Calculations on CrMo<sub>2</sub>N<sub>4</sub>Ta (No. 164) (on the lattice of Mo2CrRuN4) with r2SCAN+rVV10 yield a DOS within ~0.2 eV of E<sub>F</sub> of 0.432 states/eV per atom. Measurements on C4N5S3 (P-1) find a volume of 13.91 Å³/atom (293 K, diffraction). Calculations on C<sub>4</sub>N<sub>5</sub>S<sub>3</sub> (No. 2) with rVV10 yield a volume per atom of 13.5 Å³/atom. Calculations on C<sub>7</sub>H<sub>3</sub>ClN<sub>2</sub>O<sub>2</sub> (No. 2) (at 4.5 GPa) with rVV10 (remark: doubtful: the cell isn't fully relaxed) yield a harmonic mean of the directional hole effective masses of 2.801 m_0. With HSE06, we obtain for CdK<sub>2</sub>SiTe<sub>4</sub> (No. 121) (+1% biaxial strain in the (110) plane) a cell parameter a of 8.686 Å, a unit-cell parameter c of 7.314 Å, a crystal density of 4.388 g/cm3, a mean nearest-neighbour (NN) spacing of 2.848 Å, a shortest Cd–X distance (X in the first shell) of 2.881 Å and a longest Cd bond length in the first coordination shell of 2.884 Å. Calculations on As<sub>2</sub>O<sub>2</sub>S (No. 1) (P1 order with 44% unlike pairs) with PBEsol+D3(BJ) yield a calculated bandgap energy of 2.55 eV. With mBEEF, we obtain for BGa<sub>2</sub>InSb<sub>4</sub> (No. 160) (at 1 GPa) a DOS within ~0.2 eV of E<sub>F</sub> of 0.061 states/eV per atom. With PBE0, we obtain for K2Se5 (C2/m) (at 2 GPa) a calculated E<sub>g</sub> (direct) of 2.538 eV. With SevenNet-l3i5 (machine-learned potential), we obtain for Nb5W4Cr (P4/mmm) a K<sub>0</sub> of 242 GPa. With TASK, we obtain for Pb2LiCuS2F2 (P-4m2) (-1.2% biaxial strain in the (001) plane) a calculated bandgap energy of 2.09 eV. Calculations on InSbSe2 (P4/mmm) with PET-OMat-S (machine-learned potential) yield an enthalpy of formation of -0.26 eV/atom. With LAK, we obtain for I<sub>3</sub>PbTl (No. 63) (+3.6% biaxial strain in the (001) plane, other dimensions held) (remark: doubtful) a harmonic mean of the directional hole effective masses of 0.872 m_0. With rev-vdW-DF2, we obtain for SSe<sub>2</sub>Te<sub>3</sub>Zr<sub>3</sub> (No. 156) (on the lattice of Pt3SSe2Te3) a DOS within ~0.2 eV of E<sub>F</sub> of 0.298 states/eV per atom.